Computed values

Calculations on Pb4SnSe2Te3 [Imm2] (+1.5% biaxial strain in the (010) plane) with HSE06 yield a computed band-gap energy of 0.8 eV.
Calculations on rhombohedral AgSbTe₂ with PBEsol yield a B0 of 61 GPa. As measured, AgSbTe2 (rocksalt (B1), disordered Ag/Sb, Fm-3m) has a bulk modulus of 45 GPa (powder, 300 K, high-pressure X-ray diffraction).
With r2SCAN, we obtain for Fe₃Ga [Pm3̄n, cubic] a formation energy per atom of -0.1 eV per atom.
With PBEsol, we obtain for As₂CeNi [P4/nmm, tetragonal] a magnetic moment of 0.0 μB/atom.